DFT results

Q: What does DFT-r2SCAN give for Ru3Ti2Al (space group P-3m1)?
A: The longitudinal sound speed in the polycrystalline material is 6.697 km/s, the polycrystalline shear wave velocity is 3.624 km/s and the θ_D^el is 499.2 K.

Task: estimate the MACE-MPA-0 (machine-learned potential) result for RbAgS (space group P-6m2) (remark: without LO-TO splitting).
Answer: ω_max(Γ) 167 1/cm

Q: What does vdW-DF-cx give for Sc3Rh2Zn (space group P4/mmm)?
A: The density of electronic states g(E) within roughly 0.2 eV on either side of the Fermi level is 0.479 states/eV per atom.

Task: estimate the DFT-HSE06 result for BaCdCu2P2 (space group P-3m1).
Answer: second-order elastic constant C44 26.90 GPa, Poisson's ratio from the Hill-averaged bulk and shear moduli 0.316, longitudinal sound speed in the polycrystalline material 4.363 km/s, polycrystalline shear wave velocity 2.264 km/s and θ_D^el 280.2 K

Q: What does AM05 give for K2CaCdSb2 (space group P-4m2) (+1.2% uniaxial strain parallel to [100])?
A: The E_strain is 0.577 meV per atom and the applied uniaxial stress (σ > 0 for tension) is 0.478 GPa.

Task: estimate the PBEsol+DMFT result for Ti2TaSi3 (space group P2/m).
Answer: calculated energy gap 0.00 eV

Task: estimate the DFT-r2SCAN result for In5SnSb3Te (space group P1) (-3.6% uniaxial deformation along [010], cell otherwise fixed).
Answer: E_strain 10.39 meV per atom and applied uniaxial stress (σ > 0 for tension) -2.695 GPa

Task: estimate the DFT-PBEsol result for Zr8Pt2AgAu (space group I4/mmm).
Answer: ΔE_f -0.50 eV atom⁻¹

Task: estimate the MS2 result for Ti3GaB (space group Pm-3m).
Answer: calculated energy gap 0.00 eV

Q: What does DFT-PBEsol give for TiW3 (space group Immm)?
A: The density of electronic states g(E) within roughly 0.2 eV on either side of the Fermi level is 0.724 states/eV per atom and the mean Fermi velocity ⟨v_F⟩ is 4.615 10⁵ m/s.

Task: estimate the DFT-PBEsol result for InAg2Sb (space group Pmmm).
Answer: volume per atom 22.2 Å3/atom

Task: estimate the DFT-PBEsol result for AuAgCl6 (space group P312).
Answer: ΔE_f -0.26 eV atom⁻¹

Task: estimate the vdW-DF2 result for InN (space group P-6m2).
Answer: density of electronic states g(E) within roughly 0.2 eV on either side of the Fermi level 0.319 states/eV per atom and mean Fermi velocity ⟨v_F⟩ 3.619 10⁵ m/s

Task: estimate the r2SCAN+D4 result for BeHgZnS3 (space group Imm2) ((100) in-plane biaxial strain of +0.75%) (remark: without LO-TO splitting).
Answer: ω_max(Γ) 543 1/cm

Q: What does DFT-PBEsol give for Rb4BeAs2 (space group R-3m)?
A: The second-order elastic constant C13 is 6.46 GPa, the second-order elastic constant C33 is 38.37 GPa, the second-order elastic constant C44 is 4.16 GPa, the Poisson's ratio from the Hill-averaged bulk and shear moduli is 0.302, the longitudinal sound speed in the polycrystalline material is 2.789 km/s and the polycrystalline shear wave velocity is 1.486 km/s.

Task: estimate the DFT-PBEsol result for BaAu (space group R-3m) (on the lattice of BaIr) (remark: doubtful).
Answer: density of electronic states g(E) within roughly 0.2 eV on either side of the Fermi level 0.716 states/eV per atom, mean Fermi velocity ⟨v_F⟩ 2.763 10⁵ m/s, Drude ħω_p (rms average over x, y and z) 1.913 eV and c-axis Drude plasma frequency 2.438 eV

Q: What does DFT-r2SCAN give for SmAs2O4Br (space group P4/mmm)?
A: The ΔE_f is -1.69 eV atom⁻¹.

Q: What does LC-ωPBE give for Ga2TaBiO8 (space group Cmmm)?
A: The calculated energy gap is 7.13 eV.

Q: What does MACE-MPA-0 (machine-learned potential) give for B19 TiPt ((001) in-plane biaxial strain of +1%)?
A: The volume per atom is 15.8 Å3/atom.
Experiment gives unstrained TiPt (Pm-3m) a volume of 16.26 Å³/atom (diffraction).

Task: estimate the GFN1-xTB (tight binding) result for AlB3P3As (space group Pm).
Answer: lowest ω_opt(Γ) (< 0 if imaginary) -50.06 1/cm

Q: What does DFT-HSE06 give for WC-type ZrTe ((10-10) in-plane biaxial strain of +1.6%)?
A: The E_strain is 7.067 meV per atom and the average in-plane stress (σ_xx + σ_yy)/2 (tensile > 0) is 3.028 GPa.

Q: What does WC give for AgGaSe2O8 (space group C2/m)?
A: The calculated min. direct gap is 1.347 eV.

Task: estimate the ωB97X result for Rb2KIrF6 (space group Fm-3m).
Answer: calculated energy gap 9.83 eV

Q: What does EAM (force field) give for CuPt-type PdAg?
A: The volume per atom is 15.7 Å3/atom.

Q: What does DSH give for CdHe2HfF6 (space group Fm-3m)?
A: The calculated energy gap is 12.84 eV.

Task: estimate the DFT-r2SCAN result for InNbO4 (space group F-43m) (in the YNbO4 lattice).
Answer: lowest ω_opt(Γ) (< 0 if imaginary) 141.0 1/cm, average electronic part of the relative permittivity 2.338, n_∞ (orientational average) 1.529 and extraordinary minus ordinary refractive index 0.000

Q: What does DFT-r2SCAN give for AuAg4 (space group I4/m) (external pressure of 2.5 GPa)?
A: The calculated energy gap is 0.00 eV.

Task: estimate the DFT-PBEsol result for L10 TiAl.
Answer: density of electronic states g(E) within roughly 0.2 eV on either side of the Fermi level 0.924 states/eV per atom, mean Fermi velocity ⟨v_F⟩ 3.616 10⁵ m/s, Drude ħω_p (rms average over x, y and z) 4.914 eV, free-carrier plasma energy in the ab plane 5.083 eV, c-axis Drude plasma frequency 4.559 eV and mean ρ_0 × λ over crystal directions 8.675 10⁻¹⁶ Ω m²

Q: What does DFT-HSE06 give for HfPt5 (space group Cmmm) (remark: without LO-TO splitting)?
A: The ω_max(Γ) is 176 1/cm.

Q: What does MACE-MPA-0 (machine-learned potential) give for La2PdSn3 (space group Cm)?
A: The bulk modulus K is 63 GPa.

Task: estimate the PET-OMat-S (machine-learned potential) result for CdCN2 (space group R-3m).
Answer: lowest ω_opt(Γ) (< 0 if imaginary) 177.6 1/cm

Task: estimate the DFT-PBEsol result for HgSc2Se4 (space group P-42m).
Answer: ΔE_f -1.03 eV atom⁻¹